At the r²SCAN level, AgAl5S8 (space group F-43m) shows a modulus of elasticity in shear of 36 GPa and a Young's modulus of elasticity of 97 GPa.

At the r²SCAN level, the (010) face of Mg₂GaSbN₄ (space group Pmn2₁) shows an ionization potential (IP) of 4.93 eV.

At the r²SCAN level, BiZn₂VO₆ (space group Pnma) shows a r2SCAN high-frequency relative permittivity of 4.46.

At the r2SCAN+U level, the (013) face of BaHo₂NiO₅ (space group Immm) shows a surface formation energy of 1.11 J m-2.

At the r2SCAN+rVV10 level, the (114) face of Cu₂BeGeTe₄ (space group I4̄) (remark: may be polar) shows a surface formation energy of 0.61 J m-2.

According to r²SCAN, HfZr₂N (space group P6₃/mmc) has an rms group velocity of electrons at the Fermi energy of 3.25 10⁵ m/s, an intraband plasma frequency for a-axis polarisation of 3.80 eV, an ωp,b of 3.80 eV and a plasma frequency along the c axis of 2.94 eV.

At the r²SCAN level, Ag2CdGeTe4 (space group I-42m) shows a crystallographic density Dx of 5.86 g/cm³, an energy above the lowest-energy combination of other phases of 1 meV atom⁻¹ and a cohesion energy of 2.68 eV atom⁻¹.

At the r²SCAN level, AlTa₃N₄ (space group Pm3̄m) shows a total magnetic moment per atom of 0.00 μB per atom.

At the HSE level, CaNbO₄ (space group P1̄) shows an electronic dielectric constant of 3.50, a lowest Γ-point optical vibrational wavenumber of 117 cm^-1 and a highest Γ-point phonon frequency including LO–TO splitting of 1048 cm^-1.

In experiments on TiSi (Pnma), the density is 4.32 g/cm³ (X-ray). According to r²SCAN, titanium monosilicide (space group Fm3̄m) has a crystallographic density Dx of 3.83 g/cm³, an energy above the lowest-energy combination of other phases of 340 meV atom⁻¹, a cohesion energy of 5.13 eV atom⁻¹ and an electronic density of states at the Fermi level N(EF) of 0.21 per eV per atom.

At the GLLB-SC level, CsPO2S (space group P-1) shows a theoretical GLLB-SC band gap of 7.45 eV.

According to r2SCAN+rVV10, Zn₂Ge₂AsP₃ (space group C2) has a crystallographic density Dx of 4.54 g/cm³, an energy above the lowest-energy combination of other phases of 3 meV atom⁻¹ and a cohesion energy of 3.41 eV atom⁻¹.

At the r²SCAN level, stannite-type copper cobalt tin sulfide shows a bulk elastic modulus of 78 GPa.

According to HSE, KNd₂NbO₆ (space group C2/m) has a κph(300 K) along a from HSE06 Boltzmann transport calculations of 3.42 W m⁻¹ K⁻¹, a lattice thermal conductivity along the b axis at 300 K from the Boltzmann transport equation with HSE06 of 4.33 W m⁻¹ K⁻¹, a κL along c at 300 K (HSE06, phonon BTE) of 2.90 W m⁻¹ K⁻¹, a κ-weighted median phonon MFP (HSE06, BTE, 300 K) of 29.6 nm, an average lattice thermal conductivity without isotope scattering at 300 K from the Boltzmann transport equation using HSE06 of 3.55 W m⁻¹ K⁻¹ and a relative weight of the four-phonon channel in the scattering of phonons that carry heat, from HSE06-based Boltzmann transport at 300 K of 4.9 %.

At the r²SCAN level, Y₂CuGe₄O₁₂ (space group P1̄) (remark: the magnetic order is undecided) shows a highest magnetic moment on any atom of 0.71 Bohr magnetons, a magnetization of 0.05 T and an energy change from FM to the most stable non-FM ordering of 0.0 meV per magnetic atom.

At the r2SCAN+U level, PbMn₂O₆ (space group P3̄1m) (temperature: 300) shows a relative weight of four-phonon processes in the scattering of heat-conducting phonons at 300 K (r2SCAN+U Boltzmann transport) of 3.3 % and a MFP above which phonons contribute half of κL at 300 K from the Boltzmann transport equation with r²SCAN+U of 108.1 nm.

At the r2SCAN with spin-orbit coupling, by independent particles and with the shift to HSE06's gap, at long wavelengths level, ThTe2I2 (space group C2/m) (gap: HSE06, wavelength: 589, thickness: 500) shows a zero-frequency IPA refractive index n(0) including spin–orbit interaction of 2.68 and an independent-particle birefringence in the long-wavelength limit including SOC of 0.688.

In the lab, Mn4Al11 (P-1) shows a formation enthalpy of -318.1 kJ/mol. At the r²SCAN level, Mn₄Al₁₁ (space group P1̄) shows a formation energy of -0.22 eV atom⁻¹.

At the G0W0 with spin-orbit coupling level, HgZnSeS (space group R3m) shows a theoretical band gap of 0.55 eV.

According to Meep, on r2SCAN, La₃Rh₂Ge₃ (space group Cmcm) has an extinction ratio of the wire-grid polariser at a wavelength of 365 nm of 25.5 dB and a 365 nm transmittance as a wire-grid polarizer of 65 %.

At the GGA-PBEsol level, CaCr₄C₄ (space group I4/m) shows a formation energy of -0.14 eV atom⁻¹.

At the linear response in r2SCAN level, Pr₁₂MgNi₆ (space group Im3̄) shows an EPC constant λ of 0.615.

According to r²SCAN, MnCo₅Ga₂ (space group I4/mmm) has a formation energy of -0.14 eV atom⁻¹.

According to r²SCAN, the (001) face of Ta₃C₂ (space group Immm) has a work function Φ of 4.07 eV.

At the a photodiode's simulation (drift-diffusion, with HSE06's gap and AMSET on r2SCAN's bands) level, MgZnS₂ (space group Pna2₁) (wavelength: 355, thickness: 2000, diameter: 80, bias: 5, gap: HSE06, bands: semilocal) shows a QE at 355 nm of 0.00 % and a bandwidth-efficiency product of 0.00 GHz.

Experiment gives Y1.5In0.5O3 (alloy, Ia-3) a band gap of 4.7 eV (film, UV-vis transmission). At the r2SCAN0 level, Y₃InO₆ (space group Ia3̄) shows a theoretical band gap of 5.14 eV.

At the r²SCAN level, Au2Ta4O11 (space group Cc) shows a volume of 12.3 Å3/atom.

According to r2SCAN+rVV10, Ag₂SbSe₃ (space group C2/m) has a total magnetic moment per atom of 0.00 μB per atom.

According to r²SCAN, the (110) face of Er₃TlS (space group Pnma) has a work function Φ of 3.19 eV.

According to Boltzmann equation in r2SCAN, LiAgO (space group I4/mmm) has a fractional contribution of intermode tunnelling to κph at T = 300 K from the phonon Boltzmann equation in r2SCAN of 4.21 %, a κph anisotropy ratio (max/min, 300 K, r2SCAN-BTE) of 1.41, a lowest directional κL at 300 K (r2SCAN, phonon BTE) of 5.15 W m⁻¹ K⁻¹, a mean phonon Γ/ω at 300 K (r2SCAN BTE) of 3.53 % and an isotropic average of the lattice thermal conductivity at 300 K at the r2SCAN level of 5.85 W m⁻¹ K⁻¹.

At the HSE06, on the structure from r2SCAN+U, of the electrons alone, at long wavelengths level, MgFeGaO4 (space group P4122) shows a HSE06 refractive index of 1.996 and a birefringence Δn calculated with HSE06 of 0.010.

According to r²SCAN, Ba₄Ir₃C₅ (space group C2/m) has a crystallographic density Dx of 7.68 g/cm³, an energy above the lowest-energy combination of other phases of 46 meV atom⁻¹, a cohesion energy of 5.81 eV atom⁻¹ and an electronic density of states at the Fermi level N(EF) of 0.41 per eV per atom.